DFT results

| compound | symmetry | method | volume [Å^3/atom] | expt. |
|---|---|---|---|---|
| sodium zinc palladium oxide (Na4ZnPd3O8) | C2/m | r²SCAN | 11.4 | - |
| Ac2H2SeTe | P-3m1 | r²SCAN | 23.8 | - |
| intermetallic Pd3CuAu2 | Cmmm | r²SCAN | 15.2 | - |
| Na3O3Sb | I-43m | r²SCAN | 15.1 | - |
| francium thallium chloride (FrTl3Cl4) | Cmmm | r2SCAN+rVV10 | 35.0 | - |
| potassium nickel iridium bromide (KNiIrBr6) | P312 | r2SCAN+U+rVV10 | 29.4 | - |
| intermetallic TaNb14Au | P4/mmm | r²SCAN | 17.9 | - |
| cesium copper mercury selenide (CsCuHgSe2) | Cmme | r2SCAN+rVV10 | 29.1 | - |
| BaAlSi2 | Pnma | r²SCAN | 23.9 | - |
| Ag5Al6 | C2/m | r²SCAN | 16.4 | - |
| intermetallic ScPtZn2 | Pmmn | r²SCAN | 15.6 | - |
| VO(PO4) | P4/nmm | r2SCAN+rVV10 | 11.4 | VO(PO4) (Pnma): volume = 11.87 Å³/atom (diffraction) |
| intermetallic DyGa3 | P6_3/mmc | r²SCAN | 18.9 | DyGa3 (Pm-3m): volume = 19.48 Å³/atom (diffraction) |
| ordered Ta1.5Nb0.5S3 | P6_322 | r²SCAN | 18.4 | - |
| intermetallic LaPt2Ga2 | P4/nmm | r²SCAN | 19.5 | - |
| CrK2N4P | I-4 | r²SCAN | 14.2 | - |